Computed values

[OFR2] CaSnCd2O4 in P1: computed bandgap = 1.63 eV
[DFT (PBEsol)] MgCdZnHgS₄ in Pmm2, no. 25, with the lattice vectors of MgCdZnHgSe₄: computed bandgap = 0.69 eV
[rev-vdW-DF2] Mo3WSe8 in P-6m2: computed bandgap = 0.87 eV
[rev-vdW-DF2] Ca₂Au₂AsSb in P3m1, no. 156: computed bandgap = 0.00 eV
[SCAN0] Cd₂HgSSe₂ in Cmc2₁, no. 36: computed bandgap = 1.99 eV
[DFT (PBEsol)] VMn₂Ge in P4/mmm, no. 123, with the lattice vectors of VMn₂Si: computed bandgap = 0.00 eV
[RS-DDH] GeH₄ in P2₁2₁2₁, no. 19: computed bandgap = 8.75 eV
[HSE06 hybrid DFT] Ag2CuPTe4 in I-4: computed bandgap = 0.52 eV
[DD-PBE0] Rb3SbSeTe3 in R3m: computed bandgap = 1.82 eV
[HSE06 hybrid DFT] H₈NC₃Cl in P2₁/c, no. 14: computed bandgap = 6.97 eV
[DFT-LDA] Y4Co4Ga in C2/m: computed bandgap = 0.00 eV
[HSE06 hybrid DFT] Cd₄Te₂SSe in Cm, no. 8: computed bandgap = 1.38 eV
[PBEsol+D3] CuAlTe₂ in I4̄2d, no. 122, uniaxial strain ∥ [001]: -1.5%: computed bandgap = 1.03 eV; vs experiment: unstrained CuAlTe2 (chalcopyrite, I-42d): band gap = 2.06 eV (300 K)
[HSE06+D3] CSe in Pnma, no. 62, at 1 gigapascals (remark: doubtful: two programs disagree under rev-vdW-DF2): computed bandgap = 3.57 eV
[DFT (PBEsol)] Ga₆AlAsSb₆ in R3m, no. 160, under biaxial strain of +2% in the (0001) plane: computed bandgap = 0.00 eV
[DFT (PBEsol)] Fe2CoPd in I4/mmm: computed bandgap = 0.00 eV
[GW (G₀W₀@r2SCAN)] Y₃NbO₇ in Cmcm, no. 63, +2.4% (001) biaxial strain, out-of-plane dimension fixed: computed bandgap = 4.71 eV
[HSE06 hybrid DFT] Cu₂ZnSnS₄ in Ama2, no. 40, uniaxial strain ∥ [100]: +2.4%: computed bandgap = 0.00 eV
[HSE06 hybrid DFT] Ba₂Si₃O₈ in C2/m, no. 12, with the lattice vectors of Sr₂Si₃O₈: computed bandgap = 5.52 eV
[r2SCAN meta-GGA] Au2CdGeSe2Te2 in Fmm2, on the lattice of Ag2CdGeSe2Te2: computed bandgap = 0.00 eV
[OFR2] TaNb₂WC₄ in R3m, no. 160, R3m configuration, 20% heteroatomic pairs: computed bandgap = 0.00 eV
[DFT-LDA] CdMnTe2 in Cm, -1% biaxial strain in the (001) plane: computed bandgap = 1.12 eV; vs experiment: unstrained CdMnTe2 (alloy, F-43m): band gap = 2.2 eV (293 K, optical absorption edge)
[HSE06 hybrid DFT] ScSnN₂ in P4/mmm, no. 123: computed bandgap = 0.00 eV
[WC] Sc2AsTe in P63/mmc: computed bandgap = 0.00 eV
[OFR2] Ti6CrSb2 in Amm2, -2% uniaxial strain along [001]: computed bandgap = 0.00 eV
[HSE03] FeCoPd₄Ni₁₀ in C2/m, no. 12: computed bandgap = 0.00 eV
[HSE06 hybrid DFT] PtPdCo₆Si₄ in Pm, no. 6: computed bandgap = 0.00 eV
[PBEsol+D3(BJ)] Ba₂Ag₂S₂Se in C2/m, no. 12: computed bandgap = 0.97 eV
[HSEsol] NdPd₂Sn₂ in I4/mmm, no. 139, uniaxial strain ∥ [100]: -3%: computed bandgap = 0.00 eV
[vdW-DF3-opt2] RuCuZn₂ in P4/mmm, no. 123: computed bandgap = 0.00 eV
[HSE06 hybrid DFT] CsVCl₃ in P6₃/mmc, no. 194, under biaxial strain of +1.5% in the (0001) plane (remark: doubtful: the run may have ended in a false, metastable or unconverged electronic or spin state): computed bandgap = 0.00 eV
[HSE06 hybrid DFT] Cs₂NaNF₆ in Fm3̄m, no. 225, at 6 gigapascals: computed bandgap = 4.28 eV